M-type hexaferrite PbFe₁₂O₁₉, based on the r²SCAN + U crystal structure by HLE17 => calculated band gap Eg 1.29 eV [expt.: band gap 2.3 eV (n-type electrode)]
orthorhombic germanium(IV) sulfide (Fdd2) by HSEsol (remark: it relaxed far from the starting structure) => calculated band gap Eg 3.63 eV [expt.: GeS2 (phase not stated): band gap 3.4 eV]
T′-neodymium copper oxide by optB88-vdW (remark: 4f levels left out) => calculated band gap Eg 0.00 eV
K2Mo2O7 (P-1) by HSE06+D3 => calculated band gap Eg 5.01 eV
CdI2-type GeI2 (P-3m1), on the r2SCAN+rVV10 structure by G0W0@r²SCAN => calculated band gap Eg 2.86 eV [expt.: band gap 2.59 eV (optical measurement)]
silver(I) iodate (Pca2₁), using the r2SCAN-rVV10 relaxed structure by HISS => calculated band gap Eg 4.57 eV [expt.: band gap 3.4 eV (approximate value)]
indium orthovanadate (Cmcm), structure relaxed at the r²SCAN level by HISS => calculated band gap Eg 5.48 eV
Ag2PdO2 (Immm), on the r2SCAN structure by LC-ωPBE => calculated band gap Eg 6.30 eV